Calculated properties

## Mn2Co3Pt3 (P-4m2)
PBE results
volumetric mass density: 13.62 g/cm^3
mean NN distance: 2.602 Å
unit-cell edge length a: 3.768 Å
c-axis length: 7.486 Å
average Pt-site bond length (12 nearest neighbors): 2.675 Å

## layered perovskite Sr2MoO4 (I4/mmm)
CHGNet 0.3.0 (machine-learned potential) results
volume per atom: 15.0 Å³ per atom

## B2 IrGa
r2SCAN results
volume per atom: 13.9 Å³ per atom
expt.: volume = 13.55 Å³/atom (diffraction)

## BaFe<sub>2</sub>PbO<sub>6</sub> (P4/mmm, tetragonal), -2.4% equibiaxial strain in (001), other strain components zero
PBEsol results
magnetic moment per atom: 0.66 μB/atom

## RbNaPtI6 (F-43m)
PET-OMat-S (machine-learned potential) results
volume per atom: 40.9 Å³ per atom

## PbSi<sub>3</sub>C<sub>4</sub> (P3m1, trigonal)
PBEsol results
remark: without LO-TO splitting
highest-frequency Γ mode without LO–TO splitting: 892 1/cm

## tin diselenide, sheet, in-plane strain: +6%, biaxial
PET-OMAD-S (machine-learned potential) results
E<sub>strained</sub> − E<sub>unstrained</sub>: 61.26 meV/atom
mean normal membrane stress (tension positive): 3.427 N/m

## TaSbS<sub>5</sub> (I4mm, tetragonal)
MACE-MPA-0 (machine-learned potential) results
minimum optical phonon frequency ω<sub>min</sub> at the Γ point (imaginary modes negative): -74.97 1/cm